With PBEsol ΔSCF, scaled to measurement, we obtain for GdLu2H3O3 [#119] an estimated energy of Ce³⁺'s lowest 4f-5d absorption of 2.34 eV.
With r2SCAN meta-GGA, we obtain for Ni6Pt24TlPb [#123] (remark: the magnetic order is undecided) a net moment of 0.3 μB per atom.
With optB86b-vdW, we obtain for Ga6SbIO14F2 [#12] a volume of 11 Å³ per atom.
With r²SCAN+U, we obtain for CaFeMoSb2(PO4)6 [#1] (remark: the magnetic order is undecided) a largest atomic moment of 4.06 μB, a magnetisation of 0.00 T and a lead of parallel spins over the best other order of -1 meV per magnetic atom.
Calculations on FeNi2Ir2 [#166] with r2SCAN meta-GGA yield an energy of formation of 0.0 eV per atom.
Calculations on NbV2O6 [#136] with r2SCAN meta-GGA yield a calculated band gap of 0.0 eV.
With r2SCAN meta-GGA, we obtain for Ba8Bi3AsSe2 [P1] a density of 5.86 g/cm³, an energy above competing phases of 11 meV/atom and a cohesive energy of 3.76 eV/atom.
Calculations on La2(CO3)3 [R-3c] with HSE06 hybrid DFT yield a calculated least direct gap of 6.24 eV and a density of 2.93 g/cm³.
Calculations on the (001) surface of Mn2Co5Ir13 [Cm] with RPBE yield an adsorption energy of O by RPBE of 0.70 eV, an adsorption energy of N by RPBE of -0.13 eV and an adsorption energy of N less that of O by RPBE of -0.83 eV.
With r²SCAN+rVV10, we obtain for the (001) surface of Rh5AgIn6 [Pmmm] a surface energy of 1.1 J/m².
With r2SCAN meta-GGA, we obtain for BaRu2Sb2 [#139] a net moment of 0.0 μB per atom.
Calculations on the (010) surface of Pd4PtIn2Al [Pbam] with r²SCAN+rVV10 yield a work function of 4.4 eV.
Calculations on ZrCu2P2 [#164] with r2SCAN meta-GGA yield a density of 6.05 g/cm³, an energy above competing phases of -79 meV/atom, a cohesive energy of 4.83 eV/atom and a states at Fermi level of 0.11 per eV per atom.
Calculations on Ga2SiO5 [#62] with HSE06 hybrid DFT yield a volume of 11 Å³ per atom.
With DFT (PBEsol), we obtain for NiThO [Cmcm] an energy of formation of -2.0 eV per atom.
With RPBE, we obtain for the (100) surface of CuCo5Te8 [F-43m] an adsorption energy of COOH by RPBE of -0.10 eV, an adsorption energy of HCOO by RPBE of -0.51 eV and an adsorption energy of COOH less that of HCOO by RPBE of 0.41 eV.